Simulation summary

compound & symmetry & case & functional & result & experiment \\
\hline
rhombohedral InTlCl6 & R-3 & - & DFT-LDA & G_H 17.25 GPa; aggregate Young's modulus Y (VRH) 45.88 GPa; elastic tensor component C11 67.79 GPa; elastic tensor component C12 35.40 GPa; elastic tensor component C13 34.81 GPa & - \\
orthorhombic Fe7Pt & Pmmm & in the unit cell of Fe7Ni & PET-OMat-S (machine-learned potential) & G_H 85.02 GPa; aggregate Young's modulus Y (VRH) 117.3 GPa; Poisson's ratio (Hill) -0.310; speed of sound (longitudinal, polycrystalline) 3.607 km s⁻¹; transverse wave speed c_T in a polycrystalline solid 2.837 km s⁻¹; Θ_D (elastic) 398.2 K & - \\
monoclinic barium bismuth oxide & C2/m & - & r2SCAN meta-GGA & a-axis length 10.65 Å; lattice constant b 6.156 Å; lattice parameter c 6.214 Å; crystallographic density D_x 7.881 g cm⁻³; mean nearest-neighbour distance 2.262 Å; angle β between the conventional lattice vectors a and c 125.3 deg & a = 6.182, b = 6.136, c = 8.663 Å (monoclinic distorted perovskite, ceramic, 300 K, X-ray powder diffraction, on the paper's own axes); BaBiO3 (orthorhombic): density 7.88 g/cm³ \\
monoclinic CrIr2 & C2/m & - & BEEF-vdW & formation energy per atom -0.2 eV/atom & - \\